Simulation summary

When Ga6AsP5 in C222 (-0.8% uniaxial strain along [010]) is calculated with DFT-r2SCAN, the atomic volume is 20.6 Å³ per atom.
We ran DFT-PBEsol on Ni3Ag6Sn2Bi in P3m1 and found that its atomic volume is 17.0 Å³ per atom.
We ran DFT-r2SCAN on RbAlS2 in C2/c and found that its atomic volume is 28.5 Å³ per atom.
When HfMnAu6 in C2/m (+2.4% uniaxial strain along [010]) is calculated with DFT-HSE06, the atomic volume is 17.7 Å³ per atom.
When cesium copper tribromide in I4/mmm (uniaxial [001] strain of +0.8%) is calculated with DFT-r2SCAN, the atomic volume is 31.1 Å³ per atom. In the lab, unstrained CsCuBr3 (C2221) shows a volume of 30.98 Å³/atom (diffraction).
We ran DFT-r2SCAN on Cd3In2Al in Cmmm (-2.4% biaxial strain in the (001) plane) and found that its atomic volume is 22.7 Å³ per atom.
When MnAu9Cu2 in P4/mmm is calculated with DFT-PBEsol, the atomic volume is 15.9 Å³ per atom.
We ran r²SCAN+rVV10+SOC on CTe2 in P42/mnm and found that its atomic volume is 35.6 Å³ per atom.
We ran DFT-PBEsol on In6P4AsSb in P3m1 (-3% biaxial strain in the (0001) plane) and found that its atomic volume is 26.2 Å³ per atom.
When ZrV2N in Cmmm is calculated with DFT-r2SCAN, the atomic volume is 13.4 Å³ per atom.
We ran DFT-r2SCAN on Sn3Si3C4Ge2 in Cm (-1.6% isotropic strain within the (001) plane) and found that its atomic volume is 16.1 Å³ per atom.
We ran DFT-r2SCAN on Ir3PtPd in R3m (at 2.5 GPa) and found that its atomic volume is 14.5 Å³ per atom.
When RuCu2Al3 in P-3m1 is calculated with DFT-HSE06, the atomic volume is 13.1 Å³ per atom.
When Mg2Hf2Pt4SbAs3 in C2 (-2.4% isotropic strain within the (001) plane) is calculated with optPBE-vdW, the atomic volume is 19.9 Å³ per atom.
We ran r²SCANh on K2PbHfSe4 in P2/m and found that its atomic volume is 28.7 Å³ per atom.
When Ag2MgGeS4 in I-42m is calculated with DFT-HSE06, the atomic volume is 19.7 Å³ per atom.
When HgMoF6 in P63/mmc is calculated with vdW-DF2, the atomic volume is 18.9 Å³ per atom.
When CsAuHgSe2 in Cmme is calculated with DFT-r2SCAN, the atomic volume is 32.2 Å³ per atom.
When Ga2PN in Amm2 is calculated with rev-vdW-DF2, the atomic volume is 17.0 Å³ per atom.
When SrCu2SiTe4 in I222 is calculated with DFT (LDA), the atomic volume is 26.4 Å³ per atom.
When Cd4SnSiO8 in P2/m is calculated with MACE-MPA-0 (machine-learned potential), the atomic volume is 12.3 Å³ per atom.
We ran r²SCAN+D3(BJ) on V2Pt2Se7Te in P3m1 (in the ferromagnetic phase) and found that its atomic volume is 21.8 Å³ per atom.
We ran DFT-PBEsol on Ba6SnO8 in Fm-3m and found that its atomic volume is 20.7 Å³ per atom.
When C6H12O6Re2S2 in P-1 is calculated with vdW-DF-cx, the atomic volume is 11.1 Å³ per atom. When it is measured, the volume is 11.32 Å³/atom (173 K, diffraction).
When WRu2Pt in Amm2 (-3% isotropic strain within the (001) plane) is calculated with DFT-PBEsol, the atomic volume is 13.9 Å³ per atom.
We ran DFT-r2SCAN on RhGa in P213 (+1% isotropic strain within the (001) plane) and found that its atomic volume is 14.2 Å³ per atom. Measurements on unstrained RhGa (Pm-3m) find a volume of 13.55 Å³/atom (diffraction).
We ran r²SCAN+rVV10+SOC on CaIn2Sb in P4/mmm (at 4.5 GPa) and found that its atomic volume is 24.2 Å³ per atom.
We ran MACE-MPA-0 (machine-learned potential) on GeSiO4 in P-421m (-1.6% isotropic strain within the (100) plane) and found that its atomic volume is 8.7 Å³ per atom.
When Cs2InBiBr6 in Fm-3m is calculated with DFT-PBEsol, the atomic volume is 39.6 Å³ per atom.
When InAl4As4Sb in I-4m2 (at 4 GPa) is calculated with PET-OMat-S (machine-learned potential), the atomic volume is 24.4 Å³ per atom.
We ran DFT-HSE06 on Ni3P2 in P-4m2 (uniaxial [100] strain of +2%) and found that its atomic volume is 11.8 Å³ per atom.
We ran DFT-r2SCAN on Ca2MgPd4Al3 in P-4m2 and found that its atomic volume is 19.4 Å³ per atom.